hybrid DFT (HSE06) predicts that La<sub>2</sub>Cr<sub>2</sub>CSi<sub>2</sub> (I4/mmm) has a mean atomic volume of 18.6 Å3/atom.
hybrid DFT (HSE06) predicts that Y<sub>6</sub>ScGaN<sub>8</sub> (P2/m) has a mean atomic volume of 13.5 Å3/atom.
DFT-PBEsol gives VCo6Ge (P4/mmm) (-1% biaxial strain in the (001) plane) a mean atomic volume of 10.7 Å3/atom.
PET-OMAD-S (machine-learned potential) gives Al<sub>2</sub>GaP<sub>2</sub>As (I4mm) a mean atomic volume of 16.8 Å3/atom.
DFT-PBEsol predicts that V<sub>3</sub>Zn<sub>2</sub> (I4/mmm) (uniaxial strain ∥ [110]: +1%) has a mean atomic volume of 13.0 Å3/atom.
PET-OMAD-S (machine-learned potential) predicts that Cu<sub>4</sub>ZnHgSn<sub>2</sub>Se<sub>6</sub>Te<sub>2</sub> (Cm) (uniaxial strain ∥ [010]: +3%) has a mean atomic volume of 24.9 Å3/atom.
DFT-PBEsol gives ZrMnIrGe (F-43m) a mean atomic volume of 14.6 Å3/atom.
GFN1-xTB (tight binding) gives SnSi<sub>4</sub>C<sub>5</sub> (Cm) a mean atomic volume of 11.6 Å3/atom.
DFT-PBEsol predicts that Ru<sub>3</sub>Ir<sub>4</sub>Co (Amm2) has a mean atomic volume of 13.3 Å3/atom.
PET-OMAD-S (machine-learned potential) predicts that CuInSn (P4mm) has a mean atomic volume of 20.4 Å3/atom.
BEEF-vdW predicts that TiPt<sub>3</sub>Au<sub>2</sub> (Cmmm) has a mean atomic volume of 16.5 Å3/atom.
OFR2 predicts that Ca<sub>2</sub>IrO<sub>4</sub> (I4/mmm) has a mean atomic volume of 12.7 Å3/atom. Experiment gives Ca2IrO4 (P-62m) a volume of 11.70 Å³/atom (diffraction).
DFT (r2SCAN) predicts that LaCo<sub>6</sub>As<sub>2</sub> (P4/mmm) (remark: doubtful) has a mean atomic volume of 14.9 Å3/atom.
r²SCAN+D3(BJ) predicts that RbAg<sub>2</sub>PS<sub>4</sub> (I-42m) has a mean atomic volume of 22.7 Å3/atom.
MACE-MPA-0 (machine-learned potential) gives MgZnO<sub>2</sub> (P3m1) a mean atomic volume of 12.3 Å3/atom.
DFT-PBEsol gives Ag7Sn (Fmmm) a mean atomic volume of 17.4 Å3/atom.
PET-OMAD-S (machine-learned potential) gives La<sub>4</sub>ZnCd<sub>2</sub>HgSi<sub>4</sub> (C2) (4.5 GPa) a mean atomic volume of 22.2 Å3/atom.
DFT-PBEsol gives HfNb3C3Si (R3m) a mean atomic volume of 12.8 Å3/atom.
DFT (r2SCAN) predicts that Mg<sub>3</sub>Nb<sub>6</sub>O<sub>11</sub> (P-3m1) has a mean atomic volume of 11.8 Å3/atom. In the lab, it shows a volume of 11.80 Å³/atom (diffraction).
DFT (r2SCAN) predicts that Si3GeC4 (Amm2) has a mean atomic volume of 11.2 Å3/atom.
DFT (r2SCAN) gives Hf2Ti4NiSb (Pm) (+0.8% biaxial strain in the (100) plane) a mean atomic volume of 17.8 Å3/atom.
PET-MAD-S 1.6 (machine-learned potential) gives cubic cesium lead bromide (uniaxial strain ∥ [110]: -0.5%) a mean atomic volume of 41.8 Å3/atom. Experiment gives unstrained CsPbBr3 (Pm-3m) a volume of 40.45 Å³/atom (diffraction).
HSEsol gives Co<sub>6</sub>Mg<sub>3</sub>Al<sub>2</sub>Si (Immm) (4.5 GPa) a mean atomic volume of 11.1 Å3/atom.
DFT-PBEsol predicts that AgCu<sub>2</sub>PTe<sub>4</sub> (I-42m) has a mean atomic volume of 26.3 Å3/atom.
DFT-PBEsol gives YNi<sub>2</sub>In (P6<sub>3</sub>/mmc) a mean atomic volume of 17.1 Å3/atom.
DFT (LDA) gives Zr2NiAs2 (P63/mmc) a mean atomic volume of 16.8 Å3/atom.
DFT-PBEsol predicts that TiTa<sub>7</sub> (P4/mmm) (uniaxial strain ∥ [001]: +2%) has a mean atomic volume of 17.6 Å3/atom.
r²SCAN+D3(BJ) predicts that C2H6Cd (P21/c) (at 4 GPa) has a mean atomic volume of 8.1 Å3/atom. Measurements on C2H6Cd (P21/c) at ambient pressure find a volume of 11.16 Å³/atom (150 K, diffraction).
MACE-MPA-0 (machine-learned potential) predicts that Rh<sub>2</sub>In<sub>3</sub> (P-3m1) has a mean atomic volume of 19.9 Å3/atom.
DFT (LDA) predicts that corundum-type vanadium sesquioxide (+1% isotropic strain within the (11-20) plane) (remark: doubtful) has a mean atomic volume of 9.2 Å3/atom. In the lab, unstrained V2O3 (R-3c) shows a volume of 9.86 Å³/atom (diffraction).
DFT-PBEsol gives Fe6GeSn (P4/mmm) a mean atomic volume of 12.1 Å3/atom.
EAM (force field) gives Co<sub>2</sub>Ag<sub>2</sub>Cu (I4mm) a mean atomic volume of 13.9 Å3/atom.